When Bi₂Lu₃O₅Cl₅ in P2₁/m is calculated with PBE0, the atomic volume is 20.2 Å³ per atom.
We ran r2SCAN+U on Cu₈SrBa₁₆Te₇O₄₈ in P4/mmm and found that its atomic volume is 13.9 Å³ per atom.
When SnZr₂ in Pnma is calculated with r²SCAN, the atomic volume is 22.3 Å³ per atom.
We ran HSE on YB₃C₃ in Pm3̄n and found that its atomic volume is 7.8 Å³ per atom.
When AlAg₂ in P4/nmm is calculated with r²SCAN, the atomic volume is 16.8 Å³ per atom.
We ran r²SCAN on Ba₆AsH₆I₃ in R3̄m and found that its atomic volume is 28.4 Å³ per atom.
In the lab, GaAs (F-43m) shows a volume of 22.59 Å³/atom (diffraction). We ran r2SCANh on wurtzite GaAs and found that its atomic volume is 22.6 Å³ per atom.
We ran r²SCAN on V₄B₃N in Cmcm and found that its atomic volume is 8.9 Å³ per atom.